Simulation summary

We ran PET-OMAD-S (machine-learned potential) on low cristobalite (SiO2) and found that its atomic volume is 15 A^3/atom. As measured, SiO2 (P41212) has a volume of 14.11 Å³/atom (10 K, diffraction).
We ran DFT-PBEsol on Au8Pb3Ge (No. 115) and found that its atomic volume is 20 A^3/atom.
We ran DFT-PBEsol on ordered AlAs0.75P0.25 (No. 215) and found that its atomic volume is 22 A^3/atom.
When CsRbPtCl6 (No. 216) is calculated with DFT-r2SCAN, the atomic volume is 29 A^3/atom.
We ran DFT-PBE on Ni2PtFe3 (No. 12) and found that its atomic volume is 12 A^3/atom.
We ran DFT-PBEsol on Cd8SeS3Te4 (P3m1) and found that its atomic volume is 30 A^3/atom.
When dhcp Co (P63/mmc) is calculated with MEAM (force field), the atomic volume is 11 A^3/atom. In experiments on Co (Fm-3m), the volume is 11.17 Å³/atom (diffraction).
We ran DFT-PBE on Nb6C5N (P-31m) and found that its atomic volume is 11 A^3/atom.